Computed values

chernovite (yttrium arsenate)
functional: r2SCAN
static dielectric constant: 9.3

clinopyroxene magnesium metagermanate
functional: r2SCAN
static dielectric constant: 8.0
experiment: MgGeO3 (Pbca): static permittivity 6.8 (polycrystal, microwave dielectric measurement)

MnNd2O6Rh (P21/c, monoclinic)
functional: r2SCAN, with HSE06's ε∞
static dielectric constant: 17.8

ZrSnO3 (Pbam)
functional: HSE06
static dielectric constant: 46.1